Simulation summary

At the hybrid DFT (HSE06) level, Ag2SnCl6 (space group R-3) shows a calculated band gap of 3.25 eV.
At the DFT (PBEsol) level, Ac4N2O3 (space group C2/m, no. 12) shows a mean distance from O to its 5 nearest neighbours of 2.705 Å.
At the TASK level, Al4AsSb3 (space group Amm2, no. 38) (at a pressure of 1 GPa) shows a calculated smallest direct gap of 1.626 eV.
According to optB88-vdW, dicobalt boride (space group I4/mcm, no. 140) has a net moment of 0.61 μB/atom. As measured, Co2B (I4/mcm) has a net moment of 0.54 μB/atom (at a low temperature, by magnetometry, on a single crystal).
At the DFT (r2SCAN) level, Cu2B2S3Se (space group C2, no. 5) shows a shortest distance from Cu to its first shell of neighbours of 2.252 Å and a longest distance from Cu to its first shell of neighbours of 2.376 Å.
According to MACE-MPA-0 (machine-learned potential), LaZnSi (space group P63/mmc) has a lowest optical phonon at the zone centre (negative if imaginary) of 84.26 cm⁻¹.
At the hybrid DFT (HSE06) level, AgPd2Sn (space group P4mm, no. 99) (remark: without LO-TO splitting) shows a top optical phonon of 176 cm-1.
According to DFT-LDA, Ge2Sn5Si (space group Cmm2, no. 35) has a lowest optical phonon at the zone centre (negative if imaginary) of 45.54 cm⁻¹.
According to MACE-MPA-0 (machine-learned potential), In4Al3Sb4As3 (space group R3m, no. 160) has an energy of formation of -0.18 eV/atom.
At the DFT (PBEsol) level, NaY2AgSe4 (space group P2/m, no. 10) (-2% [010] uniaxial strain) shows an energy relative to the unstrained cell of 2.478 meV/atom and a uniaxial stress, positive in tension of -1.670 GPa.
At the DFT (r2SCAN) level, CaPbSe2 (space group P4/mmm, no. 123) shows a calculated smallest direct gap of 0.989 eV.
At the r2SCAN+SOC level, V2Pd8NiRu (space group C2/m, no. 12) (uniaxially strained by +2.4% along [010], zero transverse strain) shows a density of states within about 0.4 eV of the Fermi level of 1.092 states/eV per atom.
At the hybrid DFT (HSE06) level, MnNi3Ga2 (space group P-3m1, no. 164) shows a density of states within about 0.2 eV of the Fermi level of 0.377 states/eV per atom, a spin polarisation near the Fermi level of -41.73 % and a largest spin moment on one atom of 4.185 μB.
According to HSE12s, Sc2ZrN3 (space group Immm, no. 71) (-1% [010] uniaxial strain) has a density of states within about 0.2 eV of the Fermi level of 0.158 states/eV per atom, an energy relative to the unstrained cell of 1.696 meV/atom and a uniaxial stress, positive in tension of -4.830 GPa.
According to TASK, GaAl3N4 (space group C2/m, no. 12) (at a pressure of 4 GPa) has a calculated smallest direct gap of 5.545 eV. Experimentally, Al0.75Ga0.25N (alloy, wurtzite, P63mc) has a band gap of 5.25 eV (film, 300 K, deep-UV photoluminescence).
At the DFT (PBEsol) level, Mg2ZnCd2O5 (space group Imm2) (remark: doubtful) shows a static permittivity of 9.3.
At the DFT (r2SCAN) level, CsKAuAs (space group P2_1/m, no. 11) (at a pressure of 2 GPa) (remark: doubtful) shows a mean electronic relative permittivity of 6.729 and a long-wavelength refractive index (mean over directions) of 2.594.
At the DFT (r2SCAN) level, CaScNi2Al4 (space group Amm2, no. 38) shows a density of 3.802 g/cm³, a mean distance to the nearest neighbour of 2.502 Å, a lattice constant a of 6.878 Å, a lattice constant b of 4.009 Å, a lattice constant c of 9.834 Å and a mean distance from the Ca site to its 13 nearest neighbours of 3.090 Å.
At the DFT (PBEsol) level, WVC2 (space group Amm2, no. 38) shows a lowest optical phonon at the zone centre (negative if imaginary) of 166.0 cm⁻¹, an electron-phonon coupling constant λ of 0.687 and an electrons' mean free path at 300 K of 2.751 nm.
According to DFT (r2SCAN), PdNiGe (space group P4/nmm, no. 129) (+0.5% [001] uniaxial strain) has a mean transverse strain of -0.176 %.
According to hybrid DFT (HSE06), tetragonal yttrium niobate (space group I4_1/a, no. 88) (under biaxial strain of +2.4% in the (001) plane, other dimensions fixed) has a calculated band gap of 5.41 eV. As measured, unstrained YNbO4 (monoclinic fergusonite, C2/c) has a band gap of 4.56 eV (powder, 300 K, diffuse reflectance).
At the hybrid DFT (HSE06) level, Ga6As5N (space group P31m, no. 157) shows a mean electron mass of 0.07 m_e.
According to hybrid DFT (HSE06), InAl3P3As (space group Amm2) has a density of 3.383 g/cm³, a mean distance to the nearest neighbour of 2.397 Å, a lattice constant a of 3.981 Å, a lattice constant b of 7.965 Å, a lattice constant c of 11.26 Å and a mean distance from Al to its 4 nearest neighbours of 2.410 Å.
At the EV93 level, AgScI4 (space group I-4, no. 82) (at a pressure of 3 GPa) shows a mean electronic relative permittivity of 4.850, a long-wavelength refractive index (mean over directions) of 2.202 and a birefringence (extraordinary less ordinary index) of -0.010.
At the PET-OMAD-S (machine-learned potential) level, Sr2BaPbTe4 (space group P2/m, no. 10) (remark: without LO-TO splitting) shows a top optical phonon of 134 cm-1.
At the optB88-vdW level, Mo3Cu (space group P2/m, no. 10) shows a density of states within about 0.2 eV of the Fermi level of 0.790 states/eV per atom and a mean Fermi velocity of 4.181 10⁵ m/s.
At the optB88-vdW level, MgY2O4 (space group Cmce, no. 64) (remark: doubtful: it includes the strain energy of another functional's geometry) shows an energy of formation of -3.56 eV/atom.
At the DFT-LDA level, MgRh3In2 (space group P-3m1) shows a calculated band gap of 0.00 eV.
According to DFT (r2SCAN), AlB3P2As2 (space group P3m1, no. 156) (under biaxial strain of +2% in the (0001) plane, other dimensions fixed) has a density of states within about 0.2 eV of the Fermi level of 0.067 states/eV per atom, an energy relative to the unstrained cell of 9.906 meV/atom and a mean in-plane stress, positive in tension of 5.324 GPa.
At the HSE12s level, LaYMo2B2N2 (space group P4mm, no. 99) shows a calculated band gap of 0.00 eV.
According to PET-OMat-S (machine-learned potential), NaAsS2 (space group Cc, no. 9) has a volume of 24.9 Å³/atom. Experiment gives NaAsS2 (P21/c) a volume of 23.13 Å³/atom (diffraction).
According to B3LYP+SOC, BeAl2Te3Se (space group P1, no. 1) has a calculated band gap of 2.67 eV.